First-principles data

When Ta5MoC3N3 (P3m1) (+2% uniaxial strain along [11-20], other dimensions held) is calculated with LDA, the mean density of states in a window of roughly ±0.4 eV centred on EF is 0.363 states/eV per atom, the total energy per atom referenced to zero strain is 8.494 meV/atom and the applied uniaxial stress (σ > 0 for tension) is 12.43 GPa. When AgIn (C2/m) is calculated with optB88-vdW, the mean density of states in a window of roughly ±0.4 eV centred on EF is 0.335 states/eV per atom. We ran r2SCAN on monoclinic WSiC2 (Pm) and found that its mean density of states in a window of roughly ±0.4 eV centred on EF is 0.321 states/eV per atom. When monoclinic Cr2VTa4N7 (C2/m) is calculated with r2SCAN, the mean density of states in a window of roughly ±0.4 eV centred on EF is 0.359 states/eV per atom, the near-EF spin polarization is 15.62 % and the highest spin moment of any atom is 2.278 μ_B. When CuAu-type PtNi (no spin) is calculated with RPBE, the mean density of states in a window of roughly ±0.4 eV centred on EF is 1.901 states/eV per atom and the total energy relative to the FM-initialised calculation is 63.40 meV per Ni atom. When MgPdTe4 (P21/c) (-0.5% biaxial strain in the (010) plane) is calculated with PBEsol, the mean density of states in a window of roughly ±0.4 eV centred on EF is 0.458 states/eV per atom, the total energy per atom referenced to zero strain is 0.297 meV/atom and the mean in-plane normal stress in the tension-positive convention is -0.379 GPa. When trigonal Ti4HfSe10 (P-3m1) is calculated with optB88-vdW, the mean density of states in a window of roughly ±0.4 eV centred on EF is 0.271 states/eV per atom. We ran GFN1-xTB (tight binding) on monoclinic W3VS2Se6 (Pm) and found that its mean density of states in a window of roughly ±0.4 eV centred on EF is 0.366 states/eV per atom, its Voigt–Reuss–Hill shear modulus is 31.06 GPa and its VRH Young's modulus is 77.41 GPa. When CrTe2 (Pa-3) is calculated with LDA, the mean density of states in a window of roughly ±0.4 eV centred on EF is 0.629 states/eV per atom and the highest spin moment of any atom is 2.491 μ_B. We ran vdW-DF-cx on rhombohedral Ga7CCl12 (R-3) (at 8 GPa) and found that its mean density of states in a window of roughly ±0.4 eV centred on EF is 0.167 states/eV per atom. We ran PBEsol on monoclinic Ni3CoSi8 (C2/m) (+1% biaxial strain in the (100) plane) and found that its mean density of states in a window of roughly ±0.4 eV centred on EF is 0.209 states/eV per atom, its total energy per atom referenced to zero strain is 2.593 meV/atom and its mean in-plane normal stress in the tension-positive convention is 3.216 GPa. When WTe2 (Pmn21) is calculated with MS2, the mean density of states in a window of roughly ±0.4 eV centred on EF is 0.249 states/eV per atom. When orthorhombic Hf5W3Si6Ge2 (Pmm2) (-2.4% uniaxial strain along [010]) is calculated with PBEsol, the mean density of states in a window of roughly ±0.4 eV centred on EF is 0.471 states/eV per atom, the total energy per atom referenced to zero strain is 2.949 meV/atom and the applied uniaxial stress (σ > 0 for tension) is -2.329 GPa. We ran r2SCAN on TaNbCN (P-6) and found that its mean density of states in a window of roughly ±0.4 eV centred on EF is 0.335 states/eV per atom. We ran r2SCAN on cubic Be4TeS7 (F-43m) (remark: doubtful) and found that its mean density of states in a window of roughly ±0.4 eV centred on EF is 0.459 states/eV per atom. When trigonal PbSi5Ge6 (P3m1) is calculated with LDA, the mean density of states in a window of roughly ±0.4 eV centred on EF is 0.135 states/eV per atom. When Mn3GaC (Pm-3m) is measured, the ordered moment is 1.54 μB (powder, for Mn, 150 K, neutron diffraction). We ran PBEsol on antiperovskite Mn3GaC (Pm-3m) (spins ferromagnetic) and found that its mean density of states in a window of roughly ±0.4 eV centred on EF is 0.869 states/eV per atom, its near-EF spin polarization is -28.06 % and its highest spin moment of any atom is 1.336 μ_B. When NbRu3O8 (Cmmm) is calculated with WC, the mean density of states in a window of roughly ±0.4 eV centred on EF is 0.542 states/eV per atom. When monoclinic Sn8Cu3Au5 (P2/m) is calculated with PBEsol, the mean density of states in a window of roughly ±0.4 eV centred on EF is 0.349 states/eV per atom. When tetragonal AlSc4YN6 (P4mm) (+2% biaxial strain in the (001) plane, other dimensions held) is calculated with vdW-DF-C09 (remark: doubtful: the average over energy may be far from the value at the Fermi level itself, and can even change the other way), the mean density of states in a window of roughly ±0.4 eV centred on EF is 0.033 states/eV per atom. When EuBi3 (P4/mmm) (+1.5% biaxial strain in the (001) plane) is calculated with PBEsol, the mean density of states in a window of roughly ±0.4 eV centred on EF is 1.137 states/eV per atom and the highest spin moment of any atom is 6.801 μ_B. We ran r2SCAN on trigonal NbSiC2 (P3m1) (+2.4% uniaxial strain along [0001], other dimensions held) and found that its mean density of states in a window of roughly ±0.4 eV centred on EF is 0.208 states/eV per atom, its total energy per atom referenced to zero strain is 9.298 meV/atom and its applied uniaxial stress (σ > 0 for tension) is 10.21 GPa. When tetragonal Ni2Au (I4/mmm) (spins alternating (110) planes) is calculated with LAK (remark: doubtful), the mean density of states in a window of roughly ±0.4 eV centred on EF is 0.968 states/eV per atom. When hexagonal ReMo3S8 (P-6m2) (at 1.5 GPa) is calculated with vdW-DF, the mean density of states in a window of roughly ±0.4 eV centred on EF is 0.254 states/eV per atom.